| Compound | Space group | Case | Functional | Result | observed |
|---|---|---|---|---|---|
| chalcopyrite copper gallium telluride | - | - | HSE | theoretical min. direct gap 1.38 eV | band gap = 1.2 eV (chalcopyrite, 300 K) |
| Rh<sub>3</sub>Zn<sub>2</sub>Ga | Cmmm, orthorhombic | - | r²SCAN | atomic volume 13.3 Å^3/atom | - |
| BiGaS<sub>3</sub> | Ama2, orthorhombic | - | HSE06+D3 | theoretical min. direct gap 2.42 eV; bandgap calculated with spin–orbit coupling (SOC) 1.96 eV; density ρ 5.11 g/cm³; decomposition energy (negative if stable) 62 meV atom⁻¹ | - |
| Fe<sub>8</sub>Al<sub>3</sub> | R-3m, rhombohedral | - | r2SCAN+rVV10 | total magnetic moment per atom 1.78 μB per atom | - |
| Y<sub>3</sub>Pd<sub>3</sub>InAl<sub>2</sub> | Amm2, orthorhombic | - | r2SCAN+rVV10 | ΔH<sub>f</sub> -0.89 eV/atom | - |
| LiSc(CN<sub>2</sub>)<sub>2</sub>(001) surface | Pbcn, orthorhombic | - | r2SCAN+rVV10 | IP 6.24 eV | - |
| Ti3CO2 | Fddd | (010) surface | r²SCAN | ΔE<sub>ads</sub> of undissociated N<sub>2</sub> at the r²SCAN level -0.72 eV | - |
| rhombohedral Ba<sub>2</sub>BiTaO<sub>6</sub>(11-20) surface | - | - | r2SCAN+rVV10 | IP 5.75 eV | - |
| Ni31Ir | I4/mmm | - | r²SCAN | atomic volume 10.7 Å^3/atom | - |
| Fe<sub>5</sub>SiB<sub>2</sub>(103) surface | I4/mcm, tetragonal | - | r²SCAN | surface formation energy 2.48 J/m^2 | - |
| Nb<sub>3</sub>B<sub>4</sub> | Immm, orthorhombic | NM calculation | r²SCAN | atomic volume 10.5 Å^3/atom | Nb3B4 (Immm): volume = 10.97 Å³/atom (diffraction) |
| LaPd<sub>4</sub>As<sub>2</sub>(201) surface | P4<sub>2</sub>/mnm, tetragonal | - | r²SCAN | work function φ 4.11 eV | - |
| Sc<sub>2</sub>BiTe(011) surface | Pbcm, orthorhombic | - | GGA-PBEsol | surface formation energy 0.85 J/m^2 | - |
| Rb<sub>3</sub>AgPb<sub>4</sub> | Pmmn, orthorhombic | - | r²SCAN | rigidity modulus 7 GPa; Young's modulus 18 GPa | - |
| Ni<sub>3</sub>In<sub>6</sub>Pb(013) surface | Pmmn, orthorhombic | NM calculation | r²SCAN | surface formation energy 0.73 J/m^2 | - |
| Cd<sub>3</sub>ZnTe<sub>4</sub> | P-43m, cubic | - | DD-r2SCANH with spin-orbit coupling | DD-r2SCANH minimum direct gap minus fundamental gap 0.00 eV | - |
| A15 Nb<sub>3</sub>Te(221) surface | - | - | r2SCAN+rVV10 | work function φ 3.77 eV | - |
| K<sub>2</sub>CdSnO<sub>4</sub> | C2, monoclinic | - | r2SCAN+rVV10 | bulk modulus B<sub>0</sub> 43 GPa | - |
| yttrium manganese oxide (YMn2O5) | #55 | - | HSE | ΔH<sub>f</sub> -2.48 eV/atom | - |
| Hf<sub>2</sub>ZrC<sub>2</sub> | C2/m, monoclinic | - | r²SCAN | atomic volume 15.2 Å^3/atom | - |
| MgPd<sub>14</sub>Pt | P4/mmm, tetragonal | interstitial H | r²SCAN | binding energy (BE) of one additional H atom 0.10 eV; volume change on inserting one H atom 3.9 Å3; net cell magnetic moment change ΔM for one added H atom -0.84 Bohr magnetons | - |
| HfMoBe<sub>4</sub> | F-43m, cubic | - | r²SCAN | total magnetic moment per atom 0.23 μB per atom | - |
| Ta3B2 | P4/mbm | dilute Sn solute | r²SCAN | dissolution energy of tin 2.53 eV; enthalpy of dissolution per Sn atom at saturation 2.53 eV; Sn-induced volume change per dopant atom 2.3 Å3 | - |
| ThCu<sub>3</sub>(010) surface | Cmcm, orthorhombic | - | RPBE | DFT (RPBE) adsorption energy for S* -2.874 eV | - |
| Ba2Fe2Ge2N | C2/m | - | r²SCAN | theoretical VBM–CBM gap 0.00 eV | - |
| Sc<sub>2</sub>MoO<sub>6</sub> | P321, trigonal | - | r2SCAN+U | theoretical VBM–CBM gap 2.75 eV | - |
| ZrTa<sub>2</sub>N<sub>4</sub> | Cmcm, orthorhombic | - | r²SCAN | density ρ 10.80 g/cm³; decomposition energy (negative if stable) 35 meV atom⁻¹; E<sub>coh</sub> 7.27 eV/atom; total DOS at the Fermi energy 0.43 per eV per atom | - |
| BaAg3Sb2 | C2/m | - | r2SCAN+rVV10 | bulk modulus B<sub>0</sub> 57 GPa | - |
| calcite-type strontium carbonate | R-3c, rhombohedral | - | PBEsol ΔSCF, scaled to measurement | estimated E<sub>abs</sub> (Ce³⁺, lowest 4f→5d) 3.87 eV | - |
| antiperovskite Ca<sub>3</sub>GeN | - | - | r²SCAN | bulk modulus B<sub>0</sub> 61 GPa | - |
| BaIn<sub>2</sub>Se<sub>4</sub> | Fddd, orthorhombic | Fe incorporated on the In sublattice | r2SCAN+rVV10, against HSE06's band edges | donor energy level below the bottom of the conduction band 2.49 eV; acceptor transition level relative to the valence band maximum 1.80 eV; ionization energy of the deepest defect level, measured from the nearer band edge 0.87 eV | - |
| Hf<sub>2</sub>V<sub>2</sub>C<sub>3</sub> | C2/m, monoclinic | interstitial He | r²SCAN | binding energy (BE) of one additional He atom -2.75 eV; volume change on inserting one He atom 4.9 Å3; net cell magnetic moment change ΔM for one added He atom 0.00 Bohr magnetons | - |